Simulation summary

When Ge9Si (I-4, tetragonal) is calculated with HSE06, the CBM effective mass is 0.13 m₀.
We ran PBEsol on Cu2PbSeTe2 (Cmc21) and found that its atomic volume is 27.3 Å³ per atom.
When ZnHg3S3Te (Pm, monoclinic) is calculated with r2SCAN, the atomic volume is 26.5 Å³ per atom.
When Zn2CuNb (P4/mmm, tetragonal) is calculated with PET-OMAD-S (machine-learned potential), the lowest ω_opt(Γ) (< 0 if imaginary) is 125.9 cm^-1.
When Co3W (I4/mmm, tetragonal) is calculated with LDA, the density of states N(E) averaged over approximately E_F ± 0.4 eV is 1.214 states/eV per atom, the near-E_F spin polarization is -10.57 % and the maximum spin magnetic moment on a single atom is 0.570 Bohr magnetons.
We ran PET-OMat-S (machine-learned potential) on thortveitite (Sc2Si2O7) (C2/m) (-1.5% biaxial strain in the (100) plane) and found that its atomic volume is 11.6 Å³ per atom. Experimentally, unstrained Sc2Si2O7 (C2/m) has a volume of 11.47 Å³/atom (diffraction).
We ran r2SCAN-L on SnCdO3 (P2_1/m, monoclinic) and found that its atomic volume is 15.3 Å³ per atom.
When K2PF5 (I4mm, tetragonal) is calculated with mBEEF, the formation energy per atom is -2.70 eV atom⁻¹.